DFT results

With DFT (PBEsol), we obtain for CrFePt2Ni4 (Pmmm) a net spin moment of 0.83 μ_B/atom.
With DFT (PBE), we obtain for ordered GaAs0.5Sb0.5 (P-4m2) (P = 1 GPa) a mean density of states in a window of roughly ±0.2 eV centred on EF of 0.390 states/eV per atom.
As measured, SiC (phase not stated) has a density of 3200 kg/m³ (filament). With DFT (PBE), we obtain for carborundum (P63/mmc) a density of 3.925 g cm⁻³, a mean NN distance of 2.039 angstrom, a lattice parameter a of 2.871 angstrom, a lattice parameter c of 4.752 angstrom and a closest interatomic contact involving silicon of 2.039 angstrom.
With rSCAN, we obtain for Al4Bi2AsSb (P-42m) a formation energy from the elements of -0.18 eV/atom.
Calculations on Co3Ag3Sn2 (Pmm2) with PET-OMat-S (machine-learned potential) (remark: without LO-TO splitting) yield a highest-frequency Γ mode without LO–TO splitting of 190 cm-1.
Calculations on magnesium germanium nitride (P3m1) (uniaxially strained by +0.8% along [0001]) with DFT (PBE) yield a strain energy of 0.498 meV/atom and a uniaxial stress (tension positive) of 1.923 GPa.
Calculations on chalcopyrite cadmium tin diphosphide with PET-OMAD-S (machine-learned potential) yield a Hill-averaged shear modulus GH of 30.23 GPa, a VRH-averaged elastic modulus E of 77.76 GPa, an elastic modulus C11 of 86.38 GPa, an elastic modulus C12 of 46.96 GPa, an elastic modulus C13 of 47.99 GPa and an elastic modulus C33 of 87.15 GPa.
In the lab, LiFeAs (P4/nmm) shows a volume of 14.94 Å³/atom (100 K, diffraction). With DFT (PBE), we obtain for lithium iron arsenide (P4/nmm) a cell volume per atom of 14.6 Å³/atom.
In experiments on NbRu (P4/mmm), the volume is 15.21 Å³/atom (diffraction). Calculations on NbRu (P4/mmm) with RPBE yield a cell volume per atom of 16.3 Å³/atom.
With PET-OMat-S (machine-learned potential), we obtain for Ta2VC2 (R-3m) a formation energy from the elements of -0.58 eV/atom.
Calculations on ilmenite-type lithium metaarsenate (-1.6% isotropic strain within the (0001) plane) with DFT (PBEsol) yield a strain energy of 7.041 meV/atom and a mean in-plane normal stress in the tension-positive convention of -6.953 GPa.
With DFT-LDA, we obtain for Zn8S3Se3Te2 (P3m1) (remark: without LO-TO splitting) a highest-frequency Γ mode without LO–TO splitting of 337 cm-1.
With DFT (PBE), we obtain for Hg6SSe4Te (P3m1) (remark: doubtful) a Hill-averaged shear modulus GH of 11.81 GPa, a VRH-averaged elastic modulus E of 32.35 GPa, an elastic modulus C11 of 56.48 GPa, an elastic modulus C12 of 38.33 GPa, an elastic modulus C13 of 27.57 GPa and an elastic modulus C33 of 71.20 GPa.
With PBE+U, we obtain for Sr2CaMn4O8 (Cmmm) a net spin moment of 1.18 μ_B/atom.
With PBE+D4, we obtain for NaCuH2O2 (C2) a formation energy from the elements of -0.94 eV/atom.
With DFT (PBE), we obtain for Pb2HfTaO6 (P4/mmm) (-0.5% isotropic strain within the (001) plane) a mean density of states in a window of roughly ±0.2 eV centred on EF of 0.325 states/eV per atom.
Calculations on molybdenum (P63/mmc) with DFT (PBEsol) (remark: doubtful: it includes the strain energy of another functional's geometry) yield a structural energy difference ΔE relative to the bcc phase of 472.0 meV/atom.
Calculations on Pb2ZrSnO6 (Pmm2) with DFT (PBEsol) yield an effective mass of electrons of 0.34 m₀.
Calculations on TiCu2Al (P4mm) with DFT-LDA yield a computed band gap of 0.00 eV.
With DFT (PBE), we obtain for SmLa (R-3m) (uniaxially strained by +1.5% along [1-100]) a net spin moment of 3.31 μ_B/atom.
With DFT (PBE), we obtain for NbTi3Ge4 (Pmmm) a formation energy from the elements of -0.42 eV/atom.
As measured, La2Ti2O7 (P21) has a volume of 12.65 Å³/atom (diffraction). Calculations on pyrochlore lanthanum dititanate (Fd-3m) with DFT (PBE) yield a cell volume per atom of 13.1 Å³/atom.
Calculations on HfZrVN3 (Imm2) ((001) biaxial strain, ε∥ = +2%, ε⊥ = 0) with DFT (PBEsol) yield a mean density of states in a window of roughly ±0.2 eV centred on EF of 0.464 states/eV per atom, a spin polarization ratio near the Fermi energy of 22.12 %, a highest spin moment of any atom of 1.322 μ_B, a strain energy of 15.53 meV/atom and a mean in-plane normal stress in the tension-positive convention of 11.34 GPa.
Calculations on ordered W0.5Mo0.5N (P3m1) with DFT (PBE) yield a cell volume per atom of 11.9 Å³/atom.
Calculations on GeSi2O6 (C2) with rigid-ion Morse (force field) yield a cell volume per atom of 13.7 Å³/atom.
Measurements on WO3 (yellow, P21/c) find a formation enthalpy of -840 kJ/mol (298 K). Calculations on h-tungstic oxide (P6/mmm) with DFT (PBEsol) yield a formation energy from the elements of -2.14 eV/atom.
With DFT-LDA, we obtain for InGa3Te2Se2 (P3m1) (remark: doubtful: it includes the strain energy of another functional's geometry) a formation energy from the elements of -0.36 eV/atom.
Calculations on K2Sn2Se5 (C2/c) (P = 3 GPa) with HSE06@PBE yield a computed band gap of 1.61 eV.
With MACE-MPA-0 (machine-learned potential), we obtain for Ga2AlN3 (P63mc) an energy relative to the P3m1 ordering with 33% unlike pairs of 0.245 meV/atom.
With DFT (PBEsol), we obtain for an atomically thin sheet of CuNiO4 (biaxial strain ε∥ = +3%) a WF of 7.56 eV.
Calculations on YSeH (P-6m2) with DFT-LDA yield an effective mass of electrons of 0.26 m₀.
With AM05, we obtain for Ba2SrTi3O9 (P4mm) (-1.2% isotropic strain within the (001) plane) a computed direct band gap of 2.379 eV.